Calculated properties

Formula	Space group	System	measured	Theory	Mean atomic volume [Å³ per atom]
SrGeF	R-3m	-	-	PBEsol+D3	20.4
moganite (SiO2)	C2/c	+1.6% biaxial strain in the (010) plane	unstrained SiO2 (C2/c): volume 12.67 Å³/atom (298 K, diffraction)	non-SCC DFTB (tight binding)	13.1
Ga2S2Te	I4_1md	-3% biaxial strain in the (110) plane	-	SevenNet-0 (machine-learned potential)	26.2
Ba3Ga2Ge2	Immm	-	-	DFT-r2SCAN	31.2
TaV2MoO6	R3	-	-	DFT-r2SCAN	10.7
Ti2Co3Ni2Al3	P4mm	+1.5% uniaxial strain along [100]	-	DFT-PBEsol	12.0
Ti4MoGeSi2	Imm2	-1.2% biaxial strain in the (001) plane	-	DFT-PBEsol	14.6
Cd2Hg3ZnS6	Cm	at 4 GPa	-	DFT-r2SCAN	23.4
Ru2AgCu5	P3m1	-	-	DFT-r2SCAN	13.0
delafossite ScCuO2	R-3m	+1.5% biaxial strain in the (0001) plane	unstrained ScCuO2 (R-3m): volume 12.75 Å³/atom (diffraction)	rigid-ion Morse (force field)	13.0
CS2	Cmce	-2.4% biaxial strain in the (001) plane	-	r²SCAN+rVV10	24.9
RaCr2Bi2	I4/mmm	-	-	DFT-r2SCAN	30.3
Ca2HfO4	I4/mmm	-	-	BLYP	14.8
cubic NaTaO3	-	-	volume 12.15 Å³/atom (diffraction)	SCAN+rVV10	12.2
GdCuOSe	P4/nmm	-	-	PBEsol+U	16.2
Tl8Al	I4/mmm	-	-	DFT-PBEsol	27.5
WZ InAs	-	-0.8% biaxial strain in the (10-10) plane	unstrained InAs (F-43m): volume 27.79 Å³/atom (diffraction)	SCAN+rVV10	27.8
TaNi2Si2	I4/mmm	-	-	WC	12.7
Mg4CuPdGe2	P-6m2	-	-	SG4	17.5
MgSc2N	P6_3/mmc	-	-	MACE-MPA-0 (machine-learned potential)	18.0
Mn6Fe3Co2Ni	Cm	+0.5% biaxial strain in the (001) plane	-	PET-OMAD-S (machine-learned potential)	10.1
GdOH	R-3m	+3% biaxial strain in the (0001) plane	-	DFT-r2SCAN	13.8
CaV2O6	C2/m	-0.5% uniaxial strain along [010]	-	PET-OMAD-S (machine-learned potential)	14.8
CsSbN2	Fd-3m	at 1 GPa	-	MACE-MPA-0 (machine-learned potential)	22.4